Calculated properties

At the r2SCAN level, AgOF (C2/m) shows a formation energy of -0.6 eV atom⁻¹.
According to WC, Bi2CN2O2 (P-3m1, No. 164) has a formation energy of -0.5 eV atom⁻¹.
At the r2SCAN level, barium gallium indium oxide (BaGa2In2O7) (R32, No. 155) shows a formation energy of -1.9 eV atom⁻¹.
At the PBEsol level, tin indium oxide (SnInO4) (I-4m2, No. 119) shows a formation energy of -1.3 eV atom⁻¹.
At the optB86b-vdW level, LaAg5 intermetallic (F-43m, No. 216) (remark: doubtful: it includes the strain energy of another functional's geometry) shows a formation energy of -0.2 eV atom⁻¹.
According to PBEsol, ilmenite TiCdO3 has a formation energy of -2.4 eV atom⁻¹. Experimentally, it has a formation enthalpy of -1231 kJ/mol (298 K, Barin's thermochemical tables).
At the HSE06 level, zirconium chromium selenide (ZrCrSe4) (P2/m, No. 10) (remark: doubtful: it includes the strain energy of another functional's geometry) shows a formation energy of -1.0 eV atom⁻¹.
According to LDA, GaAlBi2 intermetallic (Ama2, No. 40) (remark: doubtful: it includes the strain energy of another functional's geometry) has a formation energy of 0.1 eV atom⁻¹.
At the PBEsol level, Pd2Pt6Zr intermetallic (Imm2, No. 44) shows a formation energy of -0.5 eV atom⁻¹.
At the MACE-MPA-0 (machine-learned potential) level, strontium titanium iridium oxide (Sr2TiIrO6) (C2/m, No. 12) shows a formation energy of -2.5 eV atom⁻¹.
At the rev-vdW-DF2 level, hafnium ruthenium bromide (HfRuBr6) (P-31m, No. 162) shows a formation energy of -1.2 eV atom⁻¹.
At the PBEsol level, cesium cadmium telluride (Cs2CdTe2) (Ibam, No. 72) shows a formation energy of -0.9 eV atom⁻¹.